At the r2SCAN and r2SCAN+rVV10 level, monoclinic As2P (C2/m) shows an optical permittivity ε_opt of 9.90, an ε_ionic of 0.14, an optical index n of 3.15, a birefringence magnitude of 0.652, a below-bandgap Fresnel reflectance of 0.268 and an α_el of 13.8 Å³ per formula unit.

According to DFT-r2SCAN, trigonal cadmium hexacyanoruthenate(II) (Cd2Ru(CN)6) (P-31m) has an optical permittivity ε_opt of 3.64, an ε_ionic of 3.15, an optical index n of 1.91, a birefringence magnitude of 0.139, a below-bandgap Fresnel reflectance of 0.098 and an α_el of 25.9 Å³ per formula unit.

According to DFT-HSE06, Bi2(SO4)(TeO3)2 (C2/c) has an optical permittivity ε_opt of 4.00, an optical index n of 2.00, a birefringence magnitude of 0.156, a below-bandgap Fresnel reflectance of 0.111 and an α_el of 26.8 Å³ per formula unit.

At the DFT-HSE06 level, orthorhombic Ag2BiAlS4 (Pmn21) shows an optical permittivity ε_opt of 6.43, an optical index n of 2.54, a birefringence magnitude of 0.360, a below-bandgap Fresnel reflectance of 0.189 and an α_el of 29.4 Å³ per formula unit.

At the r2SCAN and r2SCAN+rVV10 level, tetragonal Cd2TeSe (I-42d) shows an optical permittivity ε_opt of 7.08, an ε_ionic of 3.25, an optical index n of 2.66, a birefringence magnitude of 0.009, a below-bandgap Fresnel reflectance of 0.206 and an α_el of 20.0 Å³ per formula unit.

According to DFT-r2SCAN, matlockite-type strontium fluorochloride (P4/nmm) has an optical permittivity ε_opt of 2.76, an ε_ionic of 5.37, an optical index n of 1.66, a birefringence magnitude of 0.017, a below-bandgap Fresnel reflectance of 0.062 and an α_el of 5.24 Å³ per formula unit. Experiment gives it an electronic permittivity of 2.71 (in the basal plane) and a refractive index of 1.627 (tetragonal, at 589 nm, along c).

According to DFT-r2SCAN, Hf7TiO16 (P-1) has an optical permittivity ε_opt of 4.79, an ε_ionic of 15.6, an optical index n of 2.19, a birefringence magnitude of 0.090, a below-bandgap Fresnel reflectance of 0.139 and an α_el of 36.2 Å³ per formula unit.

According to r2SCAN and r2SCAN+rVV10, trigonal YSiTe3 (P-31m) has an optical permittivity ε_opt of 7.91, an ε_ionic of 3.23, an optical index n of 2.81, a birefringence magnitude of 0.516, a below-bandgap Fresnel reflectance of 0.226 and an α_el of 27.7 Å³ per formula unit.